Calculated properties

zincblende beryllium sulphide / SevenNet-0+D3(BJ) (machine-learned potential) / mean atomic volume: 14 Å³/atom
BaSr2S3 in #164 / r²SCAN-L / mean atomic volume: 29 Å³/atom
CaIrO3-type magnesium metagermanate, biaxial ε∥ = +2%, (010) plane / rigid-ion Morse (force field) / mean atomic volume: 10 Å³/atom; vs experiment: unstrained MgGeO3 (C2/c): volume 10.88 Å³/atom (293 K, diffraction)
ordered Zn0.5Cd0.5O2 in #14 / PBEsol+D3(BJ) / mean atomic volume: 11 Å³/atom
Ta3Mo2 in I4/mmm / mBEEF / mean atomic volume: 16 Å³/atom
Mg2CdZnSe4 in #111 / r²SCAN+D3(BJ)-ATM / mean atomic volume: 26 Å³/atom
CaCuGeSi2 in I4mm / DFT (r2SCAN) / mean atomic volume: 18 Å³/atom
K2Ag2ThS4 in #12, [100] axis strained uniaxially by -0.8% / SevenNet-0 (machine-learned potential) / mean atomic volume: 26 Å³/atom